Compound	Symmetry	System	Method	Remark	Result	measured
InAu2Sb	Pm, no. 6	uniaxial strain ε = +1.5% along [010]	rev-vdW-DF2	-	theoretical Eg 0.00 eV	-
Hf5FeS6	P-31m, no. 162	-	HSE	not the ground state	ΔHf -1.33 eV/atom	-
Mg2CdO3	Immm, no. 71	-	GGA-PBEsol	-	mean atomic volume 10.7 Å^3/atom	-
Cd2Zn2S3Te	P3m1, no. 156	-	PET-OMAD-S (machine-learned potential)	-	bulk modulus K 57 GPa	-
YAl3C3	P63/mmc, no. 194	-	r2SCAN0	-	theoretical direct band gap 2.609 eV	-
wurtzite zinc telluride	P63mc, no. 186	-	evGW0@r2SCAN	-	theoretical Eg 2.62 eV	ZnTe (P63mc): band gap = 2.3 eV (nanostructure, micro-photoluminescence of single nanowires at room temperature)
BaSr2CaSe4	Cmmm, no. 65	-	HSE	-	ΔHf -2.24 eV/atom	-
CsRbCa2Sb2	P4mm, no. 99	-	PET-MAD-S 1.6 (machine-learned potential)	-	minimum optical phonon frequency ω_min at the Γ point (imaginary modes negative) 49.02 cm^-1; mean κ_lat (T = 300 K) 1.585 W/(m·K); lattice thermal conductivity κ⊥ (normal to c) at 300 K 1.916 W/(m·K); c-axis lattice thermal conductivity at 300 K 0.924 W/(m·K); directionally averaged lattice thermal conductivity at 300 K without isotope scattering 1.606 W/(m·K)	-